Computed values

Crystal & Space group & Case & Theory & Remark & Result & measured \\
\hline
Ta$_{4}$ZrNb & P2/m & - & optB88-vdW & - & density of states within about 0.4 eV of the Fermi energy 1.400 states/eV per atom & - \\
BTeF & Amm2 & - & r²SCAN+D3(BJ) & - & lowest zone-center optical phonon frequency (negative if imaginary) 58.41 1/cm & - \\
Pb$_{2}$CdS$_{2}$Se & P$\bar{3}$m1 & - & PET-OMat-S (machine-learned potential) & without LO-TO splitting & highest-frequency Γ mode without LO–TO splitting 222 1/cm & - \\
LiPd$_{2}$Au$_{9}$ & P$\bar{3}$m1 & - & DFT (LDA) & - & density of states within about 0.4 eV of the Fermi energy 0.325 states/eV per atom & - \\
α-PbO2-type GeO$_{2}$ & Pbcn & +1.5% isotropic strain within the (001) plane & PET-MAD-S 1.6+D3(BJ) (machine-learned potential) & - & atomic volume 9.2 Å^3/atom & unstrained GeO2 (P42/mnm): volume 9.26 Å³/atom (diffraction) \\
InGaAlP$_{3}$ & P6$_{3}$mc & - & DFT-r2SCAN & without LO-TO splitting & highest-frequency Γ mode without LO–TO splitting 455 1/cm & - \\
Hg$_{3}$NI$_{3}$ & Pm & - & PBEsol+D3(BJ) & doubtful: the gap is so narrow that the bands may be crossed or inverted & calculated VBM–CBM gap 0.08 eV & - \\
LiSrCuClF$_{5}$ & P1 & - & HISS & doubtful & m$_{e}$* 2.81 mₑ & - \\
Ag$_{4}$TiTe$_{4}$ & I$\bar{4}$2m & -3% isotropic strain within the (110) plane & GAM & - & atomic volume 31.8 Å^3/atom & - \\
Ga5N3As2 & R3m & +1% biaxial strain in the (10-10) plane & DFT-r2SCAN & - & lowest zone-center optical phonon frequency (negative if imaginary) 51.17 1/cm & - \\
RbFeF6 & R-3m & - & DFT-PBEsol & - & ΔH$_{f}$ -2.19 eV per atom & - \\
SrCa$_{5}$S$_{6}$ & C2/m & - & DFT-HSE06 & doubtful & m$_{e}$* 0.40 mₑ & - \\
Mg$_{2}$HgZn$_{2}$O$_{5}$ & R3m & under 3 GPa pressure & CHGNet 0.3.0+D3(BJ) (machine-learned potential) & - & atomic volume 12.8 Å^3/atom & - \\
PbTiO$_{3}$ & Imma & - & SCAN+rVV10 & - & atomic volume 13.1 Å^3/atom & PbTiO3 (P4mm): volume 12.66 Å³/atom (90 K, diffraction) \\
Ba$_{2}$CuAl & R3m & - & DFT-HSE06 & - & ΔH$_{f}$ -0.13 eV per atom & - \\
Ti3IrRh2 & P4/mmm & - & PET-OMat-S (machine-learned potential) & - & K$_{0}$ 194 GPa & - \\
BaAu$_{2}$ & P6/mmm & - & r²SCAN+SOC & - & ΔH$_{f}$ -0.80 eV per atom & - \\
Pb$_{4}$GeSn$_{3}$ & Cmm2 & - & rev-vdW-DF2 & - & calculated VBM–CBM gap 0.00 eV & - \\
VB$_{2}$ & R$\bar{3}$m & - & PET-OMat-S (machine-learned potential) & - & ΔH$_{f}$ -0.61 eV per atom & VB2 (hexagonal, P6/mmm): formation enthalpy -203.9 kJ/mol \\
CaGa$_{2}$O$_{4}$ & P2$_{1}$ & - & DD-r²SCANH & - & calculated direct gap E$_{g}$,dir 6.378 eV & - \\
Cu$_{2}$MnSiSe$_{4}$ & I$\bar{4}$2m & +1.6% isotropic strain within the (001) plane & r²SCAN+rVV10 & - & atomic volume 21.6 Å^3/atom & - \\
Ca2BiSb2 & Immm & -2.4% biaxial strain in the (100) plane & SCAN & - & density of states within about 0.2 eV of the Fermi energy 0.370 states/eV per atom & - \\
TaRuC & P-62m & - & DFT-r2SCAN & - & density of states within about 0.2 eV of the Fermi energy 0.501 states/eV per atom & - \\
HfWAu8 & Cmmm & - & DFT-HSE06 & - & ΔH$_{f}$ 0.00 eV per atom & - \\
Ga$_{3}$Al$_{2}$AsSb$_{4}$ & Imm2 & -1.5% uniaxial deformation along [010] & DFT-r2SCAN & - & atomic volume 27.5 Å^3/atom & - \\
La2Se3 & R-3c & - & DFT-HSE06 & - & calculated direct gap E$_{g}$,dir 3.208 eV & La2Se3 (I-43d): band gap 2.3 eV \\
ScNbO4 & C2/c & - & DFT-PBEsol & - & atomic volume 10.8 Å^3/atom & - \\
Ce2Mn2SiGe & P4mm & - & DFT-HSE06 & - & calculated VBM–CBM gap 0.00 eV & - \\
Ge$_{4}$C & R3m & - & rev-vdW-DF2 & doubtful: it includes the strain energy of another functional's geometry & ΔH$_{f}$ 0.50 eV per atom & - \\
MgZnSe$_{2}$ & Pmc2$_{1}$ & - & DFT-PBEsol & - & m$_{h}$* (harmonic average over directions) 0.378 mₑ; isotropic shear modulus μ (Hill approximation) 19.18 GPa; Hill-averaged Young's modulus 51.55 GPa; Voigt-Reuss-Hill Poisson ratio ν$_{VRH}$ 0.344; polycrystalline longitudinal sound velocity 4.362 km/s & - \\
LaGe5 & Immm & +2.25% biaxial strain in the (100) plane & DFT-r2SCAN & - & lattice constant a 3.923 Å; b-axis lattice constant 6.475 Å; lattice parameter c 10.30 Å; mass per unit volume 6.371 g cm⁻³; mean NN distance 2.717 Å; minimum first-shell distance around La 3.237 Å & LaGe5 (Immm): a = 4.029, b = 6.307, c = 9.978 Å (single crystal, single-crystal X-ray diffraction, on the paper's own axes) \\
Sn$_{3}$PbF$_{4}$Br$_{4}$ & Cm & - & rVV10 & - & mass per unit volume 5.042 g cm⁻³; mean NN distance 2.504 Å; lattice constant a 12.19 Å; b-axis lattice constant 8.921 Å; lattice parameter c 6.742 Å; β (conventional cell) 120.5 degrees & - \\